tantalum(IV) fluoride (I4/mmm) by DFT (LDA) => V/N 11.9 Å³ per atom
HfTiMnRu (P4mm) by DFT-r2SCAN => V/N 15.2 Å³ per atom
YbCo2 (Fd-3m) by DFT-PBEsol (remark: doubtful) => V/N 14.3 Å³ per atom [observed: volume = 15.04 Å³/atom (diffraction)]
ordered K0.5Na0.5AlSi (P4mm) by SevenNet-0 (machine-learned potential) => V/N 24.0 Å³ per atom
delafossite PdCoO2, -1.6% biaxial strain in the (10-10) plane by DFT-HSE06 => V/N 9.9 Å³ per atom
L10 AuCu (P4/mmm), -1.6% uniaxial strain along [001] by PET-OMat-S (machine-learned potential) => V/N 14.9 Å³ per atom [observed: unstrained AuCu (P4/mmm): volume = 14.39 Å³/atom (diffraction)]
AgCuAl2Se4 (I-42m) by DFT-PBEsol => V/N 22.6 Å³ per atom
actinium sesquioxide (P-3m1), at 16 GPa by DFT-r2SCAN => V/N 16.2 Å³ per atom [observed: Ac2O3 (P-3m1) at ambient pressure: volume = 18.16 Å³/atom (diffraction)]
Mn3WB8 (Fmmm) by MACE-MPA-0 (machine-learned potential) => V/N 7.7 Å³ per atom
TaPO5 (P4/nmm) by optB88-vdW => V/N 12.0 Å³ per atom [observed: TaPO5 (P21/c): volume = 14.08 Å³/atom (diffraction)]
La2Y2BiSb (Imma) by DFT-HSE06 => V/N 31.8 Å³ per atom
LiSbO2 (C2/c) by r2SCAN+D4 => V/N 15.2 Å³ per atom